Calculated properties

| crystal | symmetry | system | method | remark | result | lab value |
|---|---|---|---|---|---|---|
| β-TaON | P21/c | (11-1) surface | DFT (r2SCAN) | - | E_vac − E_VBM 6.5 eV | - |
| Ga2Mg | #191 | - | r²SCAN, for the best-conducting or the mean polarisation | - | lowest plasmon excitation energy (polarization-averaged or polarized along the best-conducting direction) 13.62 eV | - |
| GaInAg2Se4 | #82 | - | hybrid DFT (HSE06) | - | volume per atom 27 Å³ per atom | - |
| Ga4GeAs2Te | #121 | - | r²SCAN+rVV10 | - | B0 64 GPa | - |
| ZnSnAsP | I212121 | temperature: 300, mass of: Sn, mass: 72.6 | Boltzmann equation in r²SCAN, with Sn's mass set to 72.6 | - | average lattice thermal conductivity at room temperature (BTE, r2SCAN) with the atomic mass of one element changed 19.77 W/m-K; r2SCAN Boltzmann-transport lattice thermal conductivity κl along the best-conducting direction at room temperature after mass substitution on one element 21.19 W/m-K; lowest directional κL at room temperature (r2SCAN, phonon BTE, mass of one element altered) 18.29 W/m-K; ratio of κph along the most conductive direction to that along the least conductive at room temperature with one element assigned a different mass (Boltzmann transport, r²SCAN meta-GGA) 1.16; κ_lat (avg., isotopically pure, 300 K, r2SCAN-BTE, mass of one element modified) 20.43 W/m-K; mean fractional linewidth ⟨Γ/ω⟩ at room temperature from the phonon BTE (r2SCAN, one element assigned a different mass) 0.82 % | - |
| CdCu2Cl4 | #111 | - | r²SCAN's bands fitted to HSE06's (with spin-orbit coupling) | - | electronic band gap used (HSE06 hybrid functional, spin-orbit effects included) 2.47 eV | - |
| ReCs3O4 | #121 | - | rev-vdW-DF2 | - | volume per atom 24 Å³ per atom | - |
| YHg | Pm-3m | - | revTPSS | - | volume per atom 25 Å³ per atom | volume 24.96 Å³/atom (diffraction) |
| Al3CrO6 | R3 | - | hybrid DFT (HSE06) | - | theoretical bandgap 5.6 eV | - |
| Sr3Au11 | Immm | (011) surface | DFT (r2SCAN) | - | WF 4.2 eV | - |
| ScBi3O6(10-10) slab | #148 | - | r²SCAN+rVV10 | - | surface energy 0.6 J/m2 | - |
| ZrRb3S3 | #12 | - | r²SCAN+rVV10 | - | elastic shear modulus 7 GPa; tensile modulus 20 GPa | - |
| Mg2CdSe3 | Cmc21 | - | hybrid DFT (HSE06) | - | theoretical bandgap 3.0 eV | - |
| Ba2CoReO6 | Fm-3m | - | r²SCAN+U | - | stabilisation energy of non-collinear magnetic order with respect to the lowest-energy collinear order 0.0 meV per magnetic atom; energy gain of noncollinear order at fixed geometry 0.0 meV per magnetic atom; stabilisation energy of non-coplanar magnetic order with respect to the lowest-energy planar or collinear order 0.0 meV per magnetic atom; stabilisation energy of the lowest-energy order found (collinear or non-collinear) with respect to the candidate's own magnetic order 0.0 meV per magnetic atom; net magnetic moment per magnetic atom with unconstrained spin directions 2.00 Bohr magnetons; net magnetization after relaxing the spin orientations 0.18 T | - |
| Be2Pd | #70 | - | DFT (r2SCAN) | - | phonon-limited resistivity at room temperature along the most conductive direction (r2SCAN, with any spin-orbit correction) 8.82 micro-ohm cm | - |
| Bi3Ba5(10-10) slab | #193 | - | r²SCAN+rVV10 | may be polar | surface energy 0.6 J/m2 | - |